Calculated properties

According to HSE06, Sr substituting for K in K2PdCl4 (P4/mmm) (under +0.75% of biaxial strain in the (001) plane, 1 in 8) (remark: doubtful) has a calculated width of the largest electronic gap close to E$_{F}$ of 2.156 eV and a total spin moment m$_{s}$ of the cell of 1 μ_B. As measured, undoped K2PdCl4 (P4/mmm) has an optical gap of 1.83 eV (single crystal, 8 K, optical absorption). According to PBE, Br1 Cu1 Te2 (P2$_{1}$/c) has a calculated lowest direct bandgap of 0.800 eV. In the lab, it shows an optical gap of 1.2 eV (single crystal, 298 K, spectral reflectance). According to PBE+D3(BJ), a 2D form of Ag1 P2 Sb1 Se6 (C2) (2 layers) has an electron affinity of 4.34 eV. According to PBEsol, Se1 Te3 Zn4 (P$\bar{4}$3m) (remark: doubtful) has a mean clamped-ion dielectric constant of 8.930 and a direction-averaged n(0) of 2.988. According to PET-OMAD-S (machine-learned potential), Ge2 Si1 Sn3 (P3m1) has an elastic stiffness constant C$_{44}$ of 21.94 GPa. At the PBEsol level, the (110) surface of Mg2CdO3 (I4/mmm) (8.9 Å film) shows a surface energy of 0.65 J/m^2. According to PBE+U, a 2D form of Cu1 O2 Sn1 (P4mm) (1 layer) (remark: doubtful) has an electronic density of states near the Fermi level (within about 0.2 eV) of 0.302 states/eV per atom. At the EAM (force field) level, a (11$\bar{2}$0) slab of Ni1 Pd1 (P$\bar{6}$m2) (9.3 Å film) shows a surface energy of 1.73 J/m^2. At the PW91 level, As4 Li4 Ni1 Pd1 (C2/m) shows an electronic density of states near the Fermi level (within about 0.2 eV) of 0.195 states/eV per atom. According to PBE+D3(BJ), a 2D form of Mo2 S3 Se3 W1 (Cm) (2 layers) has a calculated band gap of 1.15 eV. At the r²SCAN level, the (11-20) surface of TiNbCN (R3m) (9.2 Å film) shows an E$_{vac}$ − E$_{F}$ of 3.48 eV. According to PBE0@PBE, a neutral O vacancy (4-fold site) in monoclinic ZrO$_{2}$ (24-atom cell) has a calculated width of the largest electronic gap close to E$_{F}$ of 3.199 eV and a calculated E$_{LUMO}$ − E$_{HOMO}$ of 2.678 eV. As measured, undoped ZrO2 (P21/c) has a band gap of 5.3 eV. At the r²SCAN level, a neutral Pd-on-Na antisite in Na2PdC2 (P-3m1) (under -2% of biaxial strain in the (0001) plane (on the ordered crystal's own axes), 30-atom cell) (remark: doubtful) shows a total spin moment m$_{s}$ of the cell of 1 μ_B. According to r2SCAN+D3(BJ)-ATM, the (11-20) surface of GaAl7 (R-3m) (6.9 Å film) (remark: doubtful) has a DOS at the Fermi level of 0.273 states/eV per atom. At the HSE06@PBE level, a 2D form of Hf1 Pt1 Se4 (C2/m) (2 layers) shows an IP of 5.55 eV. At the PBE level, a (010) slab of Nb1 P2 Ta1 (Imm2) (10.0 Å film) shows a surface energy of 2.69 J/m^2. At the HSE06@PBE level, a 2D form of Mo1 Se1 Te3 W1 (P2$_{1}$/m) (1 layer) (remark: doubtful) shows an electron affinity of 3.19 eV. According to PBEsol, half-Heusler LuNiBi (F$\bar{4}$3m) has an a of 6.304 Å. In the lab, it shows a = 6.34 Å (half-Heusler (MgAgAs type), single crystal, X-ray diffraction). At the PET-OMAD-S+D3(BJ) (machine-learned potential) level, Al1 As2 In3 Sb2 (Fmm2) shows an average volume per atom of 28.9 Å3/atom. According to PBE, Na2 Nb1 O6 Ta1 (Fm$\bar{3}$m) has a compression modulus of 188 GPa. According to PBEsol, Se at the P position (next to 1 B) in B2 Ga1 P3 (P3m1) (1 in 12) has a substitution energy E$_{sub}$ of 0.84 eV. At the r²SCAN level, Al3 As1 Ga3 P5 (Cm) shows an average volume per atom of 20.8 Å3/atom. According to PBEsol, a film with its surfaces parallel to the (100) planes of Ag1 Cu1 In4 (about 10 Å thick, with Sn for the outermost In) has a mean NN distance of 2.731 Å, an out-of-plane distance between the outermost atoms of 8.759 Å and a separation between a replacement atom and the closest atom in the rest of the thin film of 2.721 Å. According to SCAN, Ti at the Zr position in Hf1 N3 V1 Zr1 (P3m1) (1 in 4) (remark: doubtful: it includes the strain energy of another functional's geometry) has a substitution energy E$_{sub}$ of -0.42 eV. According to r²SCAN, a (100) slab of Fe2 Si2 Y1 (I4/mmm) (9.8 Å film) (remark: doubtful) has a calculated band gap of 0.00 eV. At the PBEsol level, a (100) slab of α-cristobalite SiO$_{2}$ (5.0 Å film) shows a surface energy of 0.69 J/m^2. In experiments on SiO2 (amorphous), the mean surface energy is 0.259 J/m² (296 K, surface in air, HF solution calorimetry). At the PBEsol level, the (11-20) surface of GaBSb2 (P3m1) (7.9 Å film) shows an electron affinity of 4.25 eV. According to r²SCAN, Al1 In3 Te4 (Cmcm) has a mass density of 5.514 g/cm³, a mean NN distance of 2.844 Å, an a of 12.38 Å, a unit-cell parameter b of 6.988 Å, a cell parameter along the c axis of 12.28 Å and a mean separation ⟨d⟩ between aluminum and its 4 closest neighbors of 2.650 Å. At the r²SCAN level, Ge1 Mg2 O10 Si1 Sn2 (Cm) shows a mass density of 4.955 g/cm³, a mean NN distance of 1.889 Å, an a of 9.866 Å, a unit-cell parameter b of 3.756 Å, a cell parameter along the c axis of 9.889 Å and a lattice angle β of the conventional cell of 90.28 °. According to LDA, N substituting for C (next to 4 Sn) in Sn2Si3C4Ge (Cm) (1 in 12) has an electronic density of states near the Fermi level (within about 0.4 eV) of 0.154 states/eV per atom. At the MACE-MPA-0+D3(BJ) (machine-learned potential) level, In1 O8 Sc1 Ta2 (P2) shows an average volume per atom of 12.0 Å3/atom. At the r²SCAN level, a (001) slab of scheelite SrWO$_{4}$ (5.9 Å film) shows a surface energy of 0.52 J/m^2.